First-principles data

compound, symmetry, system, theory, result, expt.
cubic perovskite LaAlO3, -, +1.12% shear strain between [001] and [110], PET-MAD-S 1.6 (machine-learned potential), lowest zone-centre optic mode frequency (negative when imaginary) 148.3 cm-1, -
Bi2Te2Se, R3m, -, B3PW91, computed minimum direct band gap 1.061 eV, "Bi2Te2Se (kawazulite, rhombohedral tetradymite-type, R-3m): band gap = 0.3 eV (single crystal, 295 K, infrared reflectance with Kramers-Kronig analysis)"
Co1 Ni1 Si4, "R-3m, rhombohedral", -2.4% biaxial strain in the (0001) plane, PET-MAD-S 1.6 (machine-learned potential), strain-induced change in total energy 16.34 meV atom⁻¹; direction-averaged in-plane stress σ_ip (positive for tension) -8.998 GPa, -
Mg3 Se1 Te2, "P6_3mc, hexagonal", -, PBE, ρ 3.543 g/cm^3; average nearest-neighbour interatomic distance 2.701 Å; unit-cell parameter a 4.489 Å; unit cell dimension c 21.87 Å; average of the 4 shortest interatomic distances from the Mg site 2.747 Å, -